{"formula": "GeS", "case": "freestanding sheet", "xc": "DFT (r2SCAN)", "ionization potential (IP) [eV]": 4.79}
{"formula": "scheelite ZrGeO4", "case": "(001) face, 10.5 Å slab", "xc": "DFT-PBEsol", "ionization potential (IP) [eV]": 7.53}
{"formula": "phenacite-type Ge3N4", "case": "(0001) face, 4.6 Å slab", "xc": "revPBE+D3(BJ)", "ionization potential (IP) [eV]": 5.85}
{"formula": "HfO2", "case": "(100) film, about 12 Å thick, with Se for the outermost O", "xc": "WC", "ionization potential (IP) [eV]": 5.32}
{"formula": "Ga3P2As", "sg": "Imm2, No. 44", "case": "(010) face, 11.7 Å slab", "xc": "DFT-PBEsol", "ionization potential (IP) [eV]": 5.11}
{"formula": "PbCdSSe", "sg": "R3m, No. 160", "case": "(11-20) face, 4.0 Å slab", "xc": "DFT-PBE", "ionization potential (IP) [eV]": 5.09}
{"formula": "Al2AsSb", "sg": "R3m", "case": "(11-20) surface, 6.3 Å film", "xc": "r2SCAN+rVV10", "ionization potential (IP) [eV]": 5.34}
{"formula": "CsCuO", "sg": "Cmcm, No. 63", "case": "(100) face, 5.9 Å slab", "xc": "DFT-PBEsol", "ionization potential (IP) [eV]": 1.94}
{"formula": "ZrSiC2", "sg": "P63mc, No. 186", "case": "(10-10) face, 14.2 Å slab", "xc": "DFT (r2SCAN)", "ionization potential (IP) [eV]": 3.08}
{"formula": "PbSnS2", "sg": "R-3m", "case": "(11-20) surface, 8.4 Å film", "xc": "SCAN", "ionization potential (IP) [eV]": 4.73}
{"formula": "Cd3SSe2", "sg": "Cmc21", "case": "(110) surface, 8.5 Å film", "xc": "DFT-PBE", "ionization potential (IP) [eV]": 5.93}
{"formula": "MgCdSe2", "sg": "P3m1, No. 156", "case": "(11-20) face, 8.6 Å slab", "xc": "HSE06@PBE", "ionization potential (IP) [eV]": 6.67}
{"formula": "Sb4Se3Te3", "sg": "Cm", "case": "sheet, 1 layer", "xc": "HSE06@PBE", "remark": "doubtful", "ionization potential (IP) [eV]": 5.54}
{"formula": "SnGe3", "sg": "R3m, No. 160", "case": "(11-20) face, 6.3-Å-thick slab passivated with hydrogen", "xc": "DFT-PBEsol", "ionization potential (IP) [eV]": 4.60}
{"formula": "AlAs", "case": "(110) film, about 12 Å thick, with Sb for the outermost As", "xc": "DFT (r2SCAN)", "ionization potential (IP) [eV]": 5.00}
{"formula": "Ba3P4", "sg": "Fdd2, No. 43", "case": "(010) face, 4.6 Å slab", "xc": "DFT-PBE", "ionization potential (IP) [eV]": 2.76}
{"formula": "rhombohedral YOF", "sg": "R-3m, No. 166", "case": "(0001) face, 12.5 Å slab", "xc": "DFT-PBEsol", "ionization potential (IP) [eV]": 6.41}
{"formula": "InGa2Al2Sb5", "sg": "R3m", "case": "(11-20) surface, 4.5 Å film", "xc": "DFT-PBE", "ionization potential (IP) [eV]": 4.94}
{"formula": "Hf2ZrTiS8", "sg": "P2/m, No. 10", "case": "freestanding sheet, 1 layer thick", "xc": "r2SCAN+rVV10", "ionization potential (IP) [eV]": 6.58}
{"formula": "antiferrodistortive SrTiO3", "case": "(100) face, 8.2 Å slab", "xc": "DFT (r2SCAN)", "ionization potential (IP) [eV]": 6.40, "expt.": "SrTiO3 (cubic perovskite, Pm-3m): ionisation energy = 7.5 eV ((001) face, photoelectron spectroscopy)"}
{"formula": "BiSbSeTe2", "sg": "R3m", "case": "sheet, 2 layers", "xc": "revPBE+D3(BJ)", "remark": "doubtful", "ionization potential (IP) [eV]": 4.72}
{"formula": "CsCNS", "sg": "Pnma", "case": "(100) surface, 12.3 Å film", "xc": "DFT (r2SCAN)", "ionization potential (IP) [eV]": 5.78}
{"formula": "BiTeI", "sg": "P3m1", "case": "sheet, 1 layer", "xc": "PBE+D3(BJ)", "remark": "doubtful", "ionization potential (IP) [eV]": 5.56}
{"formula": "GeSi2", "sg": "P3m1, No. 156", "case": "(11-20) face, 5.9-Å-thick slab passivated with hydrogen", "xc": "HSEsol", "ionization potential (IP) [eV]": 5.26}
{"formula": "In2NCl", "sg": "Pmn21, No. 31", "case": "freestanding sheet, 2-layer", "xc": "HSE06@PBE", "ionization potential (IP) [eV]": 6.30}
{"formula": "rock-salt BaS", "sg": "Fm-3m", "case": "(110) surface, 4.4 Å film", "xc": "PBE0@PBE", "ionization potential (IP) [eV]": 5.02, "expt.": "BaS (cubic, Fm-3m): ionisation energy = 4.9 eV (298 K, photoelectric threshold)"}
{"formula": "cubic diamond (C)", "case": "(111) face, 4.1-Å-thick slab passivated with hydrogen", "xc": "DFT (r2SCAN)", "ionization potential (IP) [eV]": 4.14}
{"formula": "Pb3Cd2Se5", "sg": "C2/m, No. 12", "case": "(010) face, 6.0 Å slab", "xc": "DFT (r2SCAN)", "ionization potential (IP) [eV]": 4.89}
{"formula": "InGa2AlSb4", "sg": "R3m, No. 160", "case": "(11-20) face, 11.0 Å slab", "xc": "PBE+D3(BJ)", "ionization potential (IP) [eV]": 4.59}
{"formula": "W2MoS5Se", "case": "bismuth dopant on a sulfur site (site 4 of 5) in a sheet, 1 in every 15 substituted", "xc": "DFT-PBEsol", "remark": "doubtful", "ionization potential (IP) [eV]": 5.59}
{"formula": "GaSe", "sg": "C2/m, No. 12", "case": "freestanding sheet, 3-layer", "xc": "rev-vdW-DF2", "ionization potential (IP) [eV]": 5.20, "expt.": "GaSe (P-6m2): ionisation energy = 5.4 eV (ultraviolet photoemission in ultrahigh vacuum)"}
{"formula": "Bi2Sb2Se3Te3", "sg": "C2/m", "case": "(010) surface, 4.2 Å film", "xc": "DFT (LDA)", "ionization potential (IP) [eV]": 4.67}